Simulation summary

According to PBEsol, FeB (space group Pnma) (-1.5% uniaxial strain along [100]) has a lattice constant a of 5.236 Å, a lattice constant b of 2.967 Å, a lattice constant c of 3.965 Å, a density of 7.188 g/cm³, a mean distance to the nearest neighbour of 1.957 Å and a shortest distance from Fe to its first shell of neighbours of 2.109 Å. Experimentally, FeB (Pnma) has a = 5.501, b = 2.948, c = 4.06 Å (powder X-ray diffraction, on the paper's own axes). Experimentally, unstrained FeB (Pnma) has a density of 6.75 g/cm³.
According to PBE+U, GdFe6Al6 (space group Immm) has a lattice constant a of 4.995 Å, a lattice constant b of 8.530 Å and a lattice constant c of 8.655 Å.